GGA-PBEsol run on SrSnP2O8 (P-3) (remark: without LO-TO splitting) finished: top optical phonon = 1161 cm-1
GGA-PBEsol run on Al2In3Hf3 (P-62m, #189) finished: density of states within about 0.2 eV of the Fermi level = 0.549 states/eV per atom, shear modulus (Hill average) = 59.12 GPa, Young's modulus (Hill average) = 148.4 GPa, elastic constant C11 = 152.3 GPa, elastic constant C12 = 64.30 GPa, elastic constant C13 = 77.65 GPa
GGA-PBEsol run on AgK5O2Te (P4/mmm, #123) finished: static permittivity = 7.4
OFR2 run on PtZrHfTe4S2 (Cm, #8) finished: density of states within about 0.4 eV of the Fermi level = 0.339 states/eV per atom
r²SCAN run on Ga3Ru2 (I4/mmm, #139), at the lattice parameters of Ru2Al3 finished: phonon-limited resistivity at 300 K = 22.3 μΩ cm
r²SCAN run on PtCrS2 (R-3m, #166) (remark: doubtful: it relaxed to a cell whose proportions differ from the given one's by over 8%) finished: energy of formation = -0.61 eV/atom
MACE-MPA-0 (machine-learned potential) run on Ag2BeSiS4 (I-42m, #121) finished: energy of formation = -0.49 eV/atom
GGA-PBEsol run on WP4 (C2/c) finished: elastic Debye temperature = 520.6 K
r²SCAN run on Sc2S2Te (Immm, #71), under biaxial strain of +1.5% in the (100) plane finished: volume = 25.8 Å³/atom
PET-MAD-S 1.6 (machine-learned potential) run on LaTeF (P6_3/mmc, #194) finished: lowest optical phonon at the zone centre (negative if imaginary) = 69.80 cm⁻¹, mean lattice thermal conductivity at 300 K = 4.536 W/(m K), lattice thermal conductivity across the c axis at 300 K = 4.561 W/(m K), lattice thermal conductivity along the c axis at 300 K = 4.484 W/(m K), mean lattice thermal conductivity at 300 K with a single isotope of each element = 4.625 W/(m K)
r²SCAN run on ScAgS2 (P-4m2, #115) finished: hole mass (harmonic mean over directions) = 1.069 m_e
HSE run on Zr3B4 (Immm, #71) finished: density of states within about 0.2 eV of the Fermi level = 0.330 states/eV per atom, shear modulus (Hill average) = 189.4 GPa, Young's modulus (Hill average) = 436.2 GPa, Poisson's ratio (Hill average) = 0.152, longitudinal speed of sound in a polycrystal = 8.584 km/s, transverse speed of sound in a polycrystal = 5.500 km/s
rVV10 run on Pt2NbSe4Te2 (C2/m, #12) finished: density = 7.758 g/cm³, mean distance to the nearest neighbour = 2.647 Å, lattice constant a = 6.771 Å, lattice constant b = 11.36 Å, lattice constant c = 5.893 Å, β of the conventional cell = 95.20 °
PBEsol+DMFT run on FeB-type TiSi (Pnma, #62) finished: largest lasting moment of a d shell in the paramagnet = 0.039 μB, largest instantaneous moment of a d shell = 1.638 μB, mass enhancement of the quasiparticles = 1.137
SCAN run on Al2TaW (Cmmm, #65) finished: volume = 15.6 Å³/atom
MACE-MPA-0 (machine-learned potential) run on CuV3Hf2 (R-3m, #166) finished: energy of formation = 0.01 eV/atom
GGA-PBEsol run on IrSr2Ge (Amm2, #38) finished: density of states within about 0.2 eV of the Fermi level = 0.591 states/eV per atom, mean Fermi velocity = 3.656 10⁵ m/s, shear modulus (Hill average) = 20.12 GPa, Young's modulus (Hill average) = 52.61 GPa, Drude plasma energy (mean over directions) = 3.259 eV, resistivity times mean free path, ρλ (mean over directions) = 22.35 10⁻¹⁶ Ω m²
HSE run on Al3Ru2Ti (P4/mmm, #123) finished: volume = 14.2 Å³/atom
r2SCAN+SOC run on ZrScN (P-6m2, #187), under biaxial strain of -0.75% in the (11-20) plane finished: theoretical band gap = 0.00 eV
HSE run on ZnNiLa2Si2 (Pmm2, #25) finished: theoretical band gap = 0.00 eV
HISS+SOC run on Pb4SSe2Te (P2/m, #10), under biaxial strain of -0.8% in the (001) plane (remark: doubtful: the gap is so narrow that the bands may be crossed or inverted) finished: theoretical smallest direct gap = 0.137 eV
r2SCAN+SOC run on AgCa2Si (Fm-3m, #225) finished: theoretical band gap = 0.00 eV
HSE run on AuSrP (P-6m2, #187) (remark: without LO-TO splitting) finished: top optical phonon = 220 cm-1
PET-OMAD-S (machine-learned potential) run on Zn4HgSeTe4 (Cm, #8), +1.5% biaxial (001) strain at constant perpendicular cell length (remark: without LO-TO splitting) finished: top optical phonon = 198 cm-1
mBEEF run on CdCa4SrSe6 (C2/m, #12), under biaxial strain of -2.4% in the (010) plane finished: energy relative to the unstrained cell = 10.70 meV/atom, mean in-plane stress, positive in tension = -2.714 GPa
GGA-PBEsol run on AgGaSe2 (P-4m2), +0.8% uniaxial strain along [110] (remark: without LO-TO splitting) finished: top optical phonon = 258 cm-1; vs experiment: unstrained AgGaSe2 (I-42d): highest zone-centre phonon 252.1 cm⁻¹ (polarised infrared spectroscopy)
HSE run on WErO4 (Cmmm, #65) finished: net moment = 0.33 μB/atom
LDA run on SnAuAs (P3m1, #156) finished: theoretical band gap = 0.00 eV
r²SCAN run on Cu2ZnSrAs2 (P-3m1, #164) (remark: without LO-TO splitting) finished: top optical phonon = 185 cm-1
TM run on Ag2KRbSe2 (P4mm, #99) finished: volume = 26.3 Å³/atom
PET-OMat-S (machine-learned potential) run on OsTlCl6 (R-3m) (remark: doubtful: it relaxed to a cell whose proportions differ from the given one's by over 8%) finished: volume = 32.1 Å³/atom
SevenNet-l3i5 (machine-learned potential) run on LaCuO3 (R-3c) (remark: without LO-TO splitting) finished: top optical phonon = 506 cm-1